F₄FeMg, (100)-oriented film, about 10 Å thick ({110} on the underlying tetragonal axes)
functional: DFT (PBEsol)
unit-cell edge length a: 3.025 Å
b-axis lattice constant: 6.821 Å
mean nearest-neighbour (NN) spacing: 1.978 Å
geometric thickness (center to center of the outermost atoms): 9.222 Å

hcp palladium
functional: DFT (PBEsol)
unit-cell edge length a: 2.719 Å
length of lattice vector c: 4.559 Å

tungsten tetraboride (Immm), molybdenum-for-tungsten substitution, under +1.5% of biaxial strain in the (001) plane, 1 in 6
functional: DFT (PBEsol)
unit-cell edge length a: 3.002 Å
b-axis lattice constant: 5.026 Å
length of lattice vector c: 5.751 Å
mean distance between the dopant and its 12 nearest neighbours: 2.290 Å
atomic volume change ΔΩ/Ω_0: -0.048 %

BIn₅N₄P₂ (P3m1), germanium-for-indium substitution (site 1 of 5), 1 in 15
functional: DFT (PBEsol)
unit-cell edge length a: 3.526 Å
length of lattice vector c: 17.87 Å
mean distance between the dopant and its 3 nearest neighbours: 1.925 Å
atomic volume change ΔΩ/Ω_0: -1.086 %

Zn7InS8 (P3m1), middle pair
functional: DFT (PBEsol)
unit-cell edge length a: 7.677 Å
length of lattice vector c: 12.73 Å
shortest In···In pair distance d_min: 5.432 Å

molybdenum mononitride (P6₃/mmc)
functional: r2SCAN meta-GGA
unit-cell edge length a: 2.845 Å
length of lattice vector c: 11.40 Å

indium bismuthide (P4/nmm), tin-for-bismuth substitution, under +0.5% of biaxial strain in the (001) plane, 25% Sn
functional: DFT (PBE)
unit-cell edge length a: 4.995 Å
length of lattice vector c: 4.833 Å
mean distance between the dopant and its 4 nearest neighbours: 3.262 Å
atomic volume change ΔΩ/Ω_0: -3.322 %

cubic barium stannate (Pm-3m), chlorine-for-oxygen substitution, 1 in 24
functional: DFT-LDA
unit-cell edge length a: 4.150 Å
mean distance between the dopant and its 2 nearest neighbours: 2.374 Å
atomic volume change ΔΩ/Ω_0: 4.476 %

GeSi₆ (Cm), arsenic-for-germanium substitution (site 2 of 2), 1 in 6
functional: r2SCAN meta-GGA
unit-cell edge length a: 6.700 Å
b-axis lattice constant: 3.863 Å
length of lattice vector c: 22.18 Å
mean distance between the dopant and its 4 nearest neighbours: 2.421 Å
atomic volume change ΔΩ/Ω_0: -0.223 %

half-Heusler yttrium platinum antimonide, arsenic-for-antimony substitution, 1 in 8
functional: DFT (PBE)
unit-cell edge length a: 6.596 Å
mean distance between the dopant and its 4 nearest neighbours: 2.860 Å
atomic volume change ΔΩ/Ω_0: -0.846 %

AlAs₂In₃PSb (Amm2)
functional: r2SCAN meta-GGA
unit-cell edge length a: 4.297 Å
b-axis lattice constant: 8.565 Å
length of lattice vector c: 12.14 Å
ρ: 5.009 g/cm3
mean nearest-neighbour (NN) spacing: 2.536 Å
average bond length from P to its 4 closest atoms: 2.576 Å

Ge₄SSe₃ (Pm), antimony-for-germanium substitution (site 1 of 4), 25% Sb
functional: rev-vdW-DF2
unit-cell edge length a: 4.484 Å
b-axis lattice constant: 3.752 Å
length of lattice vector c: 11.17 Å
mean distance between the dopant and its 3 nearest neighbours: 2.814 Å

CaF₄Mg (Cmmm), antimony-for-magnesium substitution, 1 in 4
functional: DFT (PBE)
unit-cell edge length a: 7.066 Å
b-axis lattice constant: 7.137 Å
length of lattice vector c: 3.487 Å
mean distance between the dopant and its 6 nearest neighbours: 2.454 Å
atomic volume change ΔΩ/Ω_0: 6.154 %

Sc2TaNbO8 (Immm)
functional: r2SCAN meta-GGA
unit-cell edge length a: 6.257 Å
b-axis lattice constant: 6.670 Å
length of lattice vector c: 6.862 Å
ρ: 5.702 g/cm3
mean nearest-neighbour (NN) spacing: 1.996 Å
minimum interatomic distance: 1.950 Å

C15 HfZn₂ (Fd-3m)
functional: r2SCAN meta-GGA
unit-cell edge length a: 7.277 Å
experimental value: a = 7.32 Å (diffraction)

Si4Ge3Sn (P3m1), Bi substituting for Sn, 1 in 4
functional: DFT (PBEsol)
unit-cell edge length a: 3.988 Å
length of lattice vector c: 13.26 Å
mean distance between the dopant and its 4 nearest neighbours: 2.689 Å
atomic volume change ΔΩ/Ω_0: 0.921 %